formula; space group; method; remark; result; lab value
clathrate-I Ba4Cu3Ge20; -; PBEsol; -; E_form -0.3 eV per atom; -
La3CuGeSe7; P63; BLYP; -; "lattice parameter a 11.003 Å; c-axis lattice parameter 6.427 Å"; a = 10.62 Å (hexagonal)
γ-Ge3N4; Fd-3m; r2SCAN; -; "rigidity modulus μ of the isotropic aggregate 179 GPa; isotropic Young's modulus 432 GPa; effective isotropic Poisson ratio 0.204; c11 398 GPa; c12 166 GPa; c13 166 GPa"; shear modulus = 188 GPa (laser ultrasonics)
tetragonal CaWO4; -; PBE+D3; -; high-frequency dielectric constant 3.82; electronic permittivity = 3.65 (scheelite, in the basal plane)
CuAs2O4; P42/mbc; r²SCANh; -; theoretical smallest direct gap 3.14 eV; -
M'-YTaO4; P2/c; optB86b-vdW; -; E_form -3.5 eV per atom; formation enthalpy = -2067 kJ/mol (M' monoclinic, powder, 298 K, oxide melt solution calorimetry with literature oxide enthalpies)
Na7Co2O6; C2/c; vdW-DF3-opt2; -; E_form -1.4 eV per atom; -
Fe3Al2Si3O12; Ia-3d; BLYP; -; lattice parameter a 11.744 Å; a = 11.526 Å (almandine)
In2Te3; Imm2; r²SCAN+D3; of the electrons alone, at long wavelengths; "RI 3.01; double refraction 0.00716"; -
Ti4Ni2O; Fd-3m; MS2; -; E_form -1.1 eV per atom; -
powellite (CaMoO4); -; r²SCAN+D3; of the electrons alone, at long wavelengths; "RI 1.95; double refraction 0.00319"; refractive index = 1.974 (powellite, tetragonal, at 589 nm), size of the birefringence = 0.011 (powellite, at 589 nm)
cubic Laves phase LaRu2; -; revPBE+D3; -; lattice parameter a 7.595 Å; a = 7.703 Å (diffraction)